Calculated properties

Formula; Space group; Theory; Result; observed
cubic Cu3N; -; GW (G₀W₀@HSE06); "QP weight at the VBM 0.74; quasiparticle weight at the conduction band minimum 0.80"; -
orthorhombic ordered Cd0.25Zn0.75O; No. 31; GW (G₀W₀@r²SCAN); "QP weight at the VBM 0.73; quasiparticle weight at the conduction band minimum 0.80"; -
high-temperature Ru2Ge3; -; GW (G₀W₀@r²SCAN); "QP weight at the VBM 0.79; quasiparticle weight at the conduction band minimum 0.74"; -
tetragonal ordered Ba0.25Sr0.75TiO3; No. 123; GW (G₀W₀@r²SCAN); "QP weight at the VBM 0.73; quasiparticle weight at the conduction band minimum 0.75; calculated band gap with SOC 3.56 eV"; Ba0.25Sr0.75TiO3 (alloy, Pm-3m): band gap 3.4 eV (film, UV-vis spectrophotometry)
orthorhombic SrO2; No. 62; GW (G₀W₀@r²SCAN); "QP weight at the VBM 0.78; quasiparticle weight at the conduction band minimum 0.82; calculated band gap with SOC 5.61 eV"; -
AgHg2AlSe4; I-42m; GW (G₀W₀@r²SCAN); "QP weight at the VBM 0.73; quasiparticle weight at the conduction band minimum 0.76"; -
monoclinic Cu2CdGeTe2S2; No. 5; GW (G₀W₀@r²SCAN); "QP weight at the VBM 0.68; quasiparticle weight at the conduction band minimum 0.74"; -
2H-CuInO2; No. 194; GW (G₀W₀@r²SCAN); "QP weight at the VBM 0.68; quasiparticle weight at the conduction band minimum 0.76"; -
AgCuZnSnSe4; I-4; GW (G₀W₀@HSE06); "QP weight at the VBM 0.74; quasiparticle weight at the conduction band minimum 0.78"; -
chalcopyrite CuBSe2; No. 122; GW (G₀W₀@r²SCAN); "QP weight at the VBM 0.75; quasiparticle weight at the conduction band minimum 0.79"; -
orthorhombic ThSe2; No. 62; GW (G₀W₀@r²SCAN); "QP weight at the VBM 0.78; quasiparticle weight at the conduction band minimum 0.79"; -
monoclinic Cu2CdIn2Se5; No. 8; GW (G₀W₀@HSE06); "QP weight at the VBM 0.72; quasiparticle weight at the conduction band minimum 0.77"; -